DFT results

Crystal; Symmetry; Case; Method; Remark; Result; measured
ScIn3Al2N6; P3m1, trigonal; O on the N site (next to 3 Al and 1 In), 1/24 substitution; DFT-PBE; -; "lattice constant a 3.417 angstrom; lattice parameter c 16.64 angstrom; average distance from the dopant site to its 4 nearest neighbors 2.174 angstrom; change in cell volume per atom 0.661 %"; -
ordered Cd0.5Hg0.5I2; P-4m2, tetragonal; Te on the I site (next to 2 Cd), 1/16 substitution; PBE+D3(BJ); -; "lattice constant a 4.417 angstrom; lattice parameter c 12.28 angstrom; average distance from the dopant site to its 2 nearest neighbors 2.768 angstrom; change in cell volume per atom -1.145 %"; -
NiAs-type PtSn; P63/mmc; -; DFT-PBEsol; -; "lattice constant a 4.124 angstrom; lattice parameter c 5.440 angstrom"; a = 4.111, c = 5.446 Å (niggliite)
NaZnSb; -; (100) film, about 11 Å thick; DFT-PBEsol; -; "lattice constant a 4.382 angstrom; cell length b 7.381 angstrom; average distance from each atom to its closest neighbor 2.822 angstrom; geometric thickness (center to center of the outermost atoms) 9.224 angstrom"; -
SnSi3O8; P2/m; -; DFT-PBE; -; "lattice constant a 4.352 angstrom; cell length b 2.833 angstrom; lattice parameter c 8.854 angstrom; ∠(a, c) of the conventional cell 90.35 °"; -
ordered GaTe0.25Se0.75; P3m1, trigonal; -; PBE+D3(BJ); -; "lattice constant a 3.860 angstrom; lattice parameter c 16.03 angstrom"; -
WO2; P63/mmc; -; rev-vdW-DF2; -; "lattice constant a 2.832 angstrom; lattice parameter c 10.04 angstrom"; -
K4ZnP2; R-3m, rhombohedral; -; DFT-PBEsol; -; "lattice constant a 5.580 angstrom; lattice parameter c 25.93 angstrom"; a = 5.664, c = 26.101 Å (diffraction)
InGa2As2Sb; P3m1, trigonal; Bi on the Sb site, 1/4 substitution; DFT (LDA); -; "lattice constant a 4.190 angstrom; lattice parameter c 10.28 angstrom; average distance from the dopant site to its 4 nearest neighbors 2.652 angstrom; change in cell volume per atom 0.907 %"; -
ordered MgGe0.5Si0.5N2; Pc, monoclinic; -; DFT-PBE; -; "lattice constant a 5.129 angstrom; cell length b 6.590 angstrom; lattice parameter c 5.425 angstrom"; -
ordered PbSn2Se1.5Te1.5; P2/m, monoclinic; -; DFT (r2SCAN); -; "lattice constant a 7.630 angstrom; cell length b 4.420 angstrom; lattice parameter c 10.86 angstrom"; -
Te; P3121; -; DFT-PBE; doubtful: the k-mesh, or the interpolation on it, may be too coarse; "lattice constant a 4.590 angstrom; lattice parameter c 5.906 angstrom"; a = 4.457, c = 5.927 Å (A8 (Se type), hexagonal, 298 K)
ordered W0.5Mo0.5Se0.5Te1.5; P3m1, trigonal; Cl on the Se site, 1/4 substitution; rev-vdW-DF2; -; "lattice constant a 3.480 angstrom; lattice parameter c 13.78 angstrom; average distance from the dopant site to its 3 nearest neighbors 2.546 angstrom; change in cell volume per atom -0.064 %"; -
antifluorite Rb2Te; Fm-3m; S substituting for Te, 1 in 8; DFT (r2SCAN); -; "lattice constant a 8.461 angstrom; average distance from the dopant site to its 8 nearest neighbors 3.501 angstrom; change in cell volume per atom -3.254 %"; -
ordered In0.5Ga0.5AlO3; Cm, monoclinic; Pb on the In site, 1/4 substitution; DFT-PBEsol; -; "lattice constant a 12.36 angstrom; cell length b 3.082 angstrom; lattice parameter c 5.941 angstrom; average distance from the dopant site to its 6 nearest neighbors 2.284 angstrom; change in cell volume per atom 1.522 %"; -
Na5AuO2S; P4/mmm, tetragonal; Ag on the Au site, 1/4 substitution; DFT-PBE; -; "lattice constant a 4.583 angstrom; lattice parameter c 8.612 angstrom; average distance from the dopant site to its 2 nearest neighbors 2.029 angstrom; change in cell volume per atom -0.058 %"; -
ordered Sn0.5Si0.5O2; Cmmm, orthorhombic; in-plane biaxial strain of +1.5%, (001)-oriented, i.e. {001} in the tetragonal setting; DFT-PBEsol; -; "lattice constant a 6.370 angstrom; cell length b 6.533 angstrom; lattice parameter c 2.929 angstrom"; -
AlAs (aluminium arsenide); -; slab model of the (110) surface, around 8 Å in thickness; DFT-PBEsol; -; "lattice constant a 4.017 angstrom; cell length b 5.680 angstrom; average distance from each atom to its closest neighbor 2.438 angstrom; geometric thickness (center to center of the outermost atoms) 6.523 angstrom"; -
alpha-NaFeO2-type potassium bismuth disulfide; -; -; DFT-PBEsol; -; "lattice constant a 4.086 angstrom; lattice parameter c 21.99 angstrom; mass density 4.891 g/cm³; average distance from each atom to its closest neighbor 2.914 angstrom; minimum atomic pair distance r_min 2.833 angstrom"; a = 4.13, c = 22.095 Å (293 K, synchrotron powder diffraction)
defect pyrochlore CsW2O6; -; -; DFT-PBE; -; "lattice constant a 10.45 angstrom; mass density 6.955 g/cm³; average distance from each atom to its closest neighbor 2.098 angstrom; average distance from Cs to its 6 nearest neighbors 3.297 angstrom"; a = 10.321 Å (single crystal, 250 K, synchrotron single-crystal X-ray diffraction)
buetschliite (K2CaC2O6); -; Na on the K site, 1/8 substitution; DFT-PBE; -; "lattice constant a 5.410 angstrom; lattice parameter c 18.65 angstrom; average distance from the dopant site to its 12 nearest neighbors 2.939 angstrom; change in cell volume per atom -0.299 %"; -
ordered In0.875Ga0.125N; P3m1, trigonal; -; DFT-PBEsol; -; "lattice constant a 3.494 angstrom; lattice parameter c 22.68 angstrom"; -
LiInTi2O6; R3; -; DFT-PBEsol; -; "lattice constant a 5.101 angstrom; lattice parameter c 14.26 angstrom"; -
ordered Ge0.5Si0.5O2; Cmmm, orthorhombic; Al on the Si site, 1/4 substitution; DFT-PBEsol; -; "lattice constant a 6.122 angstrom; cell length b 6.136 angstrom; lattice parameter c 2.805 angstrom; average distance from the dopant site to its 6 nearest neighbors 1.881 angstrom; change in cell volume per atom 1.856 %"; -